DFT results

BaSb2O6 [P-31m, No. 162] by the Bethe-Salpeter equation for an X-ray absorption spectrum (on r2SCAN's bands) -> σ_abs at the first O K-edge XAS peak (BSE) 2.33 Mb
CH2ON4 [P4_12_12, No. 92] by r2SCAN+rVV10 -> magnetization M 0.00 μ_B/atom
Cs2HfO3 [Cmcm] by HSE06 -> theoretical energy band gap 5.43 eV
InCu3O6 [Cmmm, No. 65] by Boltzmann equation in the hybrid HSE06 -> relative weight of the Wigner coherence term in κ_lat at 300 K (BTE with the HSE06 hybrid functional) 3.11 %, mean frequency-normalised phonon linewidth at 300 K from HSE06 Boltzmann transport 1.96 %
BaSe2S [P-42_1m, No. 113] by HSE06 -> theoretical lowest direct bandgap 2.02 eV
NbYSr2O6 [P2_1/c, No. 14] by DD-r2SCANH with spin-orbit coupling -> offset of the lowest direct gap above the band gap computed with DD-r²SCANH 0.04 eV
Zr2CoNi [Fm-3m] by r2SCAN -> V/N 16.5 Å3/atom
Pt7Cu5 [C2/m] by r2SCAN+rVV10 -> mass per unit volume 16.95 g/cc, ΔE vs. competing phases 15 meV per atom, cohesion energy 5.44 eV atom⁻¹, electronic density of states at the Fermi level N(E_F) 0.67 per eV per atom
rock-salt MgS [Fm-3m] by r2SCAN+rVV10 -> ΔH_f -1.70 eV atom⁻¹; vs experiment: formation enthalpy = -1.83 eV/atom (298 K)
YMoB4 [Pbam] by r2SCAN+rVV10 -> mass per unit volume 5.99 g/cc, ΔE vs. competing phases -42 meV per atom, cohesion energy 6.61 eV atom⁻¹
Hf3ZnN [Pm-3m] by r2SCAN+rVV10 -> rigidity modulus 75 GPa, modulus of elasticity in tension 196 GPa
MgCdSi2As4 [I-4] by ensemble Monte Carlo (on r2SCAN's valleys corrected by HSE06) -> drop in electron drift velocity from its peak to its value at twice the peak field 16 %, peak drift velocity v_p of electrons 0.99 10⁷ cm/s, field required for 90% of maximum electron velocity 28 kV/cm, electron mobility parallel to the electric field (Monte Carlo) 490 cm² V⁻¹ s⁻¹, average carrier energy for electrons under a 100 kV/cm applied field 0.326 eV, average electron velocity over the first 50 nm at 100 kV/cm 1.40 10⁷ cm/s
3R-AlCuO2 by a photodiode's simulation (drift-diffusion, with HSE06's gap and AMSET on r2SCAN's bands) (remark: for evenly absorbed light, since the calculation absorbs none) -> photodetector bandwidth 1.11 GHz, photodiode saturation current density 176.2 A/cm²
PdHf [Cmcm, No. 63] by r2SCAN -> ΔH_f -0.70 eV atom⁻¹; vs experiment: formation enthalpy = -134.8 kJ/mol (high-temperature mixing calorimetry at 1400 K)
SnGaCa2N [P4/mmm, No. 123] by HSE06 -> mass per unit volume 4.54 g/cc, ΔE vs. competing phases 192 meV per atom
ZnYGe [P6_3/mmc, No. 194] by r2SCAN -> bulk modulus K 85 GPa
Pd7Mo [C2/m, No. 12] by r2SCAN -> magnetization M 0.00 μ_B/atom
Li4ZnP2O8 [P2_1/c, No. 14] by r2SCAN+U -> V/N 10.8 Å3/atom
MgSb2Te4 [R-3m, No. 166] by r2SCAN+rVV10 -> V/N 31.2 Å3/atom
V8Sn [R-3], (12-32) surface by PBEsol -> surface energy γ 2.52 J/m^2
Pd2GdCaAs2 [Pmn2_1, No. 31] by r2SCAN -> mass per unit volume 7.85 g/cc, ΔE vs. competing phases 19 meV per atom, cohesion energy 4.50 eV atom⁻¹, electronic density of states at the Fermi level N(E_F) 0.40 per eV per atom
AlCdAgTe3 (105) [I-42d, No. 122] by r2SCAN (remark: perhaps lowered by a distortion) -> surface energy γ 0.33 J/m^2
YLa3O (111) [Pm-3m, No. 221] by r2SCAN+rVV10 -> surface energy γ 1.07 J/m^2
AgMg2InTe4 [I-42m] by Boltzmann equation in the hybrid HSE06 -> relative weight of the Wigner coherence term in κ_lat at 300 K (BTE with the HSE06 hybrid functional) 2.16 %, anisotropy factor κ_lat(max)/κ_lat(min) at T = 300 K from the BTE with the HSE06 hybrid functional 1.03, phonon thermal conductivity κ_ph at 300 K in the direction of poorest heat conduction, calculated with HSE06 3.15 W m⁻¹ K⁻¹, mean frequency-normalised phonon linewidth at 300 K from HSE06 Boltzmann transport 1.46 %, mean phonon thermal conductivity at 300 K from Boltzmann transport with the HSE06 hybrid functional 3.21 W m⁻¹ K⁻¹